DFT results

With r2SCAN meta-GGA, we obtain for A15 SnNb<sub>3</sub> (space group No. 223) a V/N of 18.6 Å^3/atom. Experimentally, it has a volume of 18.49 Å³/atom (diffraction).